Calculated properties

InAsO4 in Cmmm, No. 65 by hybrid DFT (HSE06) → calculated smallest valence-to-conduction band gap at the same k-point 1.886 eV, harmonic mean of the directional hole effective masses 1.500 m₀
LiHSe in Ama2 by DFT (LDA) → calculated smallest valence-to-conduction band gap at the same k-point 2.354 eV
HgSiN2 in I-42d, No. 122, fixed CdSiN2 cell by hybrid DFT (HSE06) → calculated smallest valence-to-conduction band gap at the same k-point 2.518 eV
InGa2As3 in Imm2, No. 44 by DFT-PBEsol (remark: doubtful: the gap is so narrow that the bands may be crossed or inverted) → calculated smallest valence-to-conduction band gap at the same k-point 0.029 eV
PtNi3O6 in R3 by hybrid DFT (HSE06) → calculated smallest valence-to-conduction band gap at the same k-point 1.996 eV, maximum site-projected spin moment 1.722 μB
YSc3Al2N6 in P2/m, No. 10 by DFT-PBEsol → calculated smallest valence-to-conduction band gap at the same k-point 0.242 eV
Mg3N2 in R-3c, No. 167 by DFT-PBEsol → calculated smallest valence-to-conduction band gap at the same k-point 1.242 eV [observed: Mg3N2 (Ia-3): band gap 2.8 eV]
PbHg2ZnTe4 in R3m, No. 160 by CAM-B3LYP+SOC → calculated smallest valence-to-conduction band gap at the same k-point 2.698 eV
ordered Mg0.5Zn0.5PbTe2 in R3m, No. 160, fixed MgHg2ZnTe4 cell by hybrid DFT (HSE06) → calculated smallest valence-to-conduction band gap at the same k-point 1.434 eV
K2CuIrH6 in P-3m1, +1% biaxial strain in the (0001) plane, other dimensions held by evGW0@PBEsol → calculated smallest valence-to-conduction band gap at the same k-point 3.734 eV
HgBe4STe4 in R3m, No. 160 by hybrid DFT (HSE06) → calculated smallest valence-to-conduction band gap at the same k-point 1.165 eV, harmonic mean of the directional hole effective masses 0.358 m₀
ordered Mo0.75W0.25S3 in P1, No. 1 by hybrid DFT (HSE06) (remark: doubtful: it relaxed to a cell whose proportions differ from the given one's by over 8%) → calculated smallest valence-to-conduction band gap at the same k-point 1.895 eV, harmonic mean of the directional hole effective masses 1.978 m₀
ordered GaP0.8Sb0.2 in Imm2, No. 44, (100)-plane biaxial strain: +1% by PBEsol+D3 → calculated smallest valence-to-conduction band gap at the same k-point 0.574 eV
Sr2MgBi2 in Cmc21, No. 36 by PBEsol+D3 → calculated smallest valence-to-conduction band gap at the same k-point 0.502 eV
triclinic Mg2V2O7, uniaxial [100] strain of +1.6%, laterally clamped by r2SCAN+rVV10 → calculated smallest valence-to-conduction band gap at the same k-point 3.086 eV
CdIn2GeO6 in R-3, No. 148, fixed CdIn2SnO6 cell by hybrid DFT (HSE06) → calculated smallest valence-to-conduction band gap at the same k-point 2.053 eV